Simulation summary

r²SCAN predicts that Ba2AlNbO6 (barium aluminum niobate) (space group Fm-3m) has a G_H of 106.4 GPa, a polycrystalline Young's modulus (Hill) of 265.6 GPa, an elastic constant C11 of 272.1 GPa, an elastic constant C12 of 127.6 GPa and an elastic constant C44 of 138.0 GPa.
DFT-LDA gives PdPt4 (space group C2/m) (uniaxially strained by +0.5% along [010]) a density of states within about 0.2 eV of the Fermi energy of 1.903 states/eV per atom.
TM gives Ta3Cd2 (space group I4/mmm) a density of states within about 0.2 eV of the Fermi energy of 0.505 states/eV per atom.
MACE-MPA-0 (machine-learned potential) predicts that NaBiPb2O6 (space group C2/m) has a volume of 17.2 Å³ per atom.
GGA-PBEsol predicts that NaNCO (space group R3m) ((0001)-plane biaxial strain: -1.2%) has a m_e* of 0.64 m_e.
GGA-PBEsol predicts that LuF3 (lutetium(III) fluoride) (space group Pm-3m) (uniaxially strained by +1.2% along [001]) has a lowest zone-center optical phonon frequency (negative if imaginary) of 94.95 cm⁻¹, a mean high-frequency relative permittivity of 2.026, a long-wavelength index of refraction (isotropic average) of 1.423 and a signed birefringence (n_ε − n_ω) of 0.001. Experimentally, unstrained LuF3 (Pnma) has an electronic permittivity of 2.453 (along c, 295 K, polarized infrared reflectance) and a refractive index of 1.525 (at 589 nm, only one index listed).
r²SCAN predicts that Al2Ni (space group I41/amd) has a calculated band gap of 0.00 eV.
r2SCAN+D3(BJ) gives Hg2SO4 (dimercury sulfate) (space group P2/c) (uniaxially strained by -1.6% along [010]) a volume of 16.5 Å³ per atom. Experiment gives unstrained Hg2SO4 (P2/c) a volume of 16.61 Å³/atom (diffraction).
HSE gives Y2FeCoGe4 (space group C2) a density of states within about 0.4 eV of the Fermi energy of 0.457 states/eV per atom.
MACE-MPA-0 (machine-learned potential) gives Ti3Cu2Ga3 (space group P-62m) a volume of 15.1 Å³ per atom.
r²SCAN predicts that LaCrRh6 (space group P4/mmm) has a volume of 15.3 Å³ per atom.
GFN1-xTB (tight binding) gives ordered PtSe0.125S0.875 (space group P1) (uniaxially strained by +1.6% along [010]) an elastic strain energy of 0.489 meV atom⁻¹ and a uniaxial stress (tension positive) of 0.589 GPa.
HSE predicts that MnP-type zirconium monotelluride (+1.5% [010]/[001] shear strain) has a calculated band gap of 0.00 eV.
r2SCAN+rVV10 predicts that Nb5MnRh4 (space group P4/mmm) has an enthalpy of formation of -0.33 eV/atom.
GGA-PBEsol predicts that Ag2CuPS4 (space group C2) has a volume of 19.2 Å³ per atom.
HSE predicts that Ag5InF8 (space group C2/m) has an enthalpy of formation of -1.54 eV/atom.
r2SCAN+SOC predicts that Fr3HI2 (space group P-3m1) has a m_e* of 0.44 m_e.
MACE-MPA-0 (machine-learned potential) predicts that CrCo7 (space group P-6m2) has a compression modulus of 201 GPa.
TM predicts that HfVS4 (space group C2/m) (on the lattice of HfSnS4) has a density of states within about 0.2 eV of the Fermi energy of 0.505 states/eV per atom, a spin polarization near the Fermi level of 84.95 % and a maximum local spin moment of 1.195 Bohr magnetons.
GGA-PBEsol gives Ni3AgInBi (space group P-6m2) a lowest zone-center optical phonon frequency (negative if imaginary) of -55.46 cm⁻¹.
r²SCAN gives CdSn4Te5 (space group I4/mmm) an enthalpy of formation of -0.29 eV/atom.
rSCAN gives HgSb2SeSCl2 (space group Cm) (ε_biax = +2% in the (100) plane, all other strains zero) a calculated band gap of 1.46 eV.
PET-OMat-S (machine-learned potential) gives PdNi5 (space group P-62m) a G_H of 63.94 GPa, a polycrystalline Young's modulus (Hill) of 172.8 GPa, an elastic constant C11 of 290.4 GPa, an elastic constant C12 of 153.5 GPa, an elastic constant C13 of 131.6 GPa and an elastic constant C33 of 322.2 GPa.
GGA-PBEsol gives Hf5CrN6 (space group C2/m) (remark: not the ground state) a volume of 11.0 Å³ per atom.
PBEsol+DMFT predicts that PtVMoS6 (space group Cm) (at a pressure of 2 GPa) has a calculated band gap of 0.00 eV.
MACE-MPA-0 (machine-learned potential) predicts that Zr2MoAg (space group P4/mmm) has a lowest zone-center optical phonon frequency (negative if imaginary) of 88.06 cm⁻¹.
mTASK predicts that Zr3Ga4 (space group Immm) ((001)-plane biaxial strain: +1%) has a density of states within about 0.2 eV of the Fermi energy of 0.384 states/eV per atom.
PET-OMAD-S (machine-learned potential) predicts that TaNb2WC4 (space group R3m) (on the lattice of ZrNb2WC4) has an elastic constant C44 of 158.5 GPa, a ν (Hill average) of 0.286, a polycrystalline longitudinal elastic wave velocity v_l of 6.333 km s⁻¹, a speed of sound (shear waves, polycrystal) of 3.467 km s⁻¹ and a θ_D from elastic constants of 514.9 K.
HSE gives Ag3AuO6 (space group P1) a calculated E_g (direct) of 1.932 eV.
SOGGA gives C10H22MnN4O16P4 (space group P-1) a maximum local spin moment of 4.516 Bohr magnetons.
r²SCAN gives Ba3Y2MoO9 (space group P-3m1) (remark: doubtful) a m_e* of 1.07 m_e.
r²SCAN predicts that Ir4Pt6Ni2CuAu3 (space group P1) (remark: doubtful: it includes the strain energy of another functional's geometry) has an enthalpy of formation of 0.08 eV/atom.